First-principles data

| compound | space group | theory | atomic volume [Å³ per atom] | observed |
|---|---|---|---|---|
| GaSi2Se | No. 164 | r2SCAN+rVV10 | 22.4 | - |
| LuBiO4 | No. 119 | HSE | 15.7 | - |
| LiLuI2Br2 | No. 13 | r2SCAN+rVV10 | 32.6 | - |
| LiCoO2 | No. 122 | r²SCAN | 10.7 | LiCoO2 (R-3m): volume = 8.04 Å³/atom (298 K, diffraction) |
| NaNb3O8 | Ibam | r²SCAN | 11.2 | volume = 11.08 Å³/atom (diffraction) |
| K2LiCoBr6 | P-3m1 | r2SCAN+rVV10 | 27.4 | - |
| K2Cu3Cl2F6 | No. 166 | r2SCAN+rVV10 | 17.9 | - |
| TlCrF3 | No. 140 | r²SCAN | 15.3 | - |